* CdTe2Zn [R3m]: Stillinger-Weber (force field) V/N 31 A^3/atom
* SiSn [Pmma]: DFT-PBEsol mass per unit volume 4.569 g/cm^3, average nearest-neighbor distance 2.511 Å, unit-cell edge length a 4.163 Å, unit-cell parameter b 4.247 Å, unit cell dimension c 6.035 Å, mean bond length between the Sn site and its 4 nearest neighbours 2.675 Å
* CdTe: Stillinger-Weber (force field) V/N 34 A^3/atom [measured: volume 34.01 Å³/atom (diffraction)]
* MoSi8Ta2W [Cmm2]: PET-OMAD-S (machine-learned potential) formation enthalpy -0.5 eV atom⁻¹
* Mg3HgTe4 [P-43m], at 2 GPa: DFT-PBEsol mass per unit volume 5.070 g/cm^3, average nearest-neighbor distance 2.746 Å, mean bond length between the Mg site and its 4 nearest neighbours 2.740 Å
* FFe2N [R-3m]: DFT-PBEsol V/N 10 A^3/atom
* NiSi4Ti [Amm2], at a pressure of 4 GPa: DFT-PBE unit-cell edge length a 3.590 Å, unit-cell parameter b 3.524 Å, unit cell dimension c 12.42 Å, mass per unit volume 4.628 g/cm^3, average nearest-neighbor distance 2.456 Å, shortest Ni–neighbor distance in the first coordination shell 2.438 Å
* Ga3P2Sb [I-4m2]: DFT-PBEsol V/N 23 A^3/atom